Calculated properties

monoclinic BeCN2 (Pc, No. 7), (010) surface by r²SCAN => surface energy 1.93 J/m2
lambda-CoO2 by r²SCAN+U => net magnetization 0.00 μB/atom
chalcopyrite MgSiAs2 by HSE06 => calculated bandgap 1.82 eV [measured: band gap 1.83 eV]
Sm2MoMn2FeGe4 (P-4m2), (102) surface by r²SCAN => surface energy 1.48 J/m2